hybrid DFT (HSE06) predicts that rocksalt strontium telluride has a calculated Eg (direct) of 3.062 eV. When SrTe (Fm-3m) is measured, the smallest direct gap is 3.6 eV (optical spectroscopy).

DFT (r2SCAN) predicts that orthorhombic tungsten(VI) oxide (space group Cmcm) (+3.6% uniaxial strain along [001]) has an axial stress under uniaxial loading (tensile positive) of 14.10 GPa.